{"compound": "Be2CuHgInTe5", "space_group": "#1", "system": "H interstitial (H_i)", "method": "r²SCAN, against HSE06's band edges", "donor ionization energy [eV]": 0.96, "energy of the defect's acceptor level (E_VBM = 0) [eV]": 0.77, "depth of the defect's deepest level from the nearer band edge [eV]": 0.77, "E_f(H_i⁺) at the VBM referenced to H2(g) [eV]": 1.12}
{"compound": "ZnO2", "space_group": "Pnnm", "system": "(101) surface", "method": "DFT (r2SCAN)", "ionization potential [eV]": 5.27}
{"compound": "Au5Cs", "space_group": "#191", "method": "DFT (r2SCAN)", "V/N [A^3/atom]": 23.2}
{"compound": "Ru2SnTa2Te", "space_group": "#122", "method": "DD-r²SCANH with spin-orbit coupling", "calculated electronic band gap [eV]": 1.13}
{"compound": "Al6Ca5O24V4", "space_group": "#98", "method": "hybrid DFT (HSE06)", "calculated direct band gap [eV]": 4.55, "theoretical density [g/cm³]": 3.54, "formation energy with respect to competing phases [meV per atom]": 34}
{"compound": "Ba7Nb2O12", "space_group": "#155", "method": "DFT (r2SCAN)", "theoretical density [g/cm³]": 5.85, "formation energy with respect to competing phases [meV per atom]": 23, "E_coh per atom [eV/atom]": 5.93}
{"compound": "Al8La3O24Y5", "space_group": "#6", "method": "DFT (r2SCAN)", "incompressibility [GPa]": 202}
{"compound": "Cu3O6Sc", "space_group": "#12", "method": "r²SCAN+U+rVV10", "theoretical density [g/cm³]": 5.03, "formation energy with respect to competing phases [meV per atom]": 236}
{"compound": "CaHInOS3Zn", "space_group": "#164", "method": "HSEsol", "E_form [eV/atom]": -1.24}
{"compound": "MgCrO4 (magnesium chromate)", "space_group": "#167", "method": "r²SCAN0", "V/N [A^3/atom]": 13.4, "experiment": "MgCrO4 (Cmcm): volume 11.78 Å³/atom (diffraction)"}
{"compound": "Ni10Zn8GeAs2", "space_group": "P-3m1", "method": "DFT (r2SCAN)", "modulus of elasticity in shear [GPa]": 20, "Young's modulus (Y) [GPa]": 56}
{"compound": "Al6Ca4O14(131) slab", "space_group": "#42", "method": "DFT (r2SCAN)", "E_surf [J m-2]": 1.38}
{"compound": "half-Heusler CoHfSb(100) slab", "space_group": "#216", "system": "ISPIN = 1", "method": "r²SCAN+rVV10", "E_surf [J m-2]": 2.40}
{"compound": "MnCoNiGe", "space_group": "P4/nmm", "method": "DFT (r2SCAN)", "magnetization M [μB per atom]": 1.30, "experiment": "MnCoNiGe (alloy, Fm-3m): saturation moment per atom 1.025 μB (5 K, magnetisation isotherm to 50 kOe)"}
{"compound": "B2GeMo2", "space_group": "#119", "method": "DFT (r2SCAN)", "V/N [A^3/atom]": 11.2}
{"compound": "NdTe2 (neodymium ditelluride)", "space_group": "#129", "method": "r²SCAN+rVV10", "incompressibility [GPa]": 62}
{"compound": "F18Ga3K4Li3Tl2(0001) slab", "space_group": "#164", "method": "DFT (r2SCAN)", "remark": "may be polar", "E_surf [J m-2]": 0.75}
{"compound": "Hf2Sc6Zr", "space_group": "#38", "method": "DFT (PBEsol)", "V/N [A^3/atom]": 22.8}
{"compound": "BaO6PaTa", "space_group": "#149", "method": "DD-r²SCANH with spin-orbit coupling", "excess of the smallest direct bandgap over the fundamental bandgap at the DD-r2SCANH level [eV]": 0.07}
{"compound": "TiWAs4", "space_group": "C2/m", "system": "(001) surface, slab: large", "method": "BEEF-vdW, on RPBE's structures", "ΔE_ads of H* (DFT, BEEF-vdW) [eV]": 0.22, "BEEF-vdW-computed energy of adsorption for CO [eV]": -0.74, "hydrogen adsorption energy minus CO adsorption energy calculated with the BEEF-vdW functional [eV]": 0.96}
{"compound": "Pd6ScSn(201) slab", "space_group": "#123", "method": "DFT (r2SCAN)", "WF [eV]": 4.53}
{"compound": "CuNi(CN)4 (copper tetracyanonickelate)", "space_group": "#63", "method": "hybrid DFT (HSE06)", "calculated electronic band gap [eV]": 3.83, "experiment": "band gap 2.7 eV (powder, diffuse reflectance edge)"}
{"compound": "CoCr3Cl12", "space_group": "P2", "method": "r²SCAN+U+rVV10", "theoretical density [g/cm³]": 3.05, "formation energy with respect to competing phases [meV per atom]": 24}
{"compound": "ordered AcAs0.2P0.8", "space_group": "#194", "method": "r²SCAN+rVV10", "incompressibility [GPa]": 69}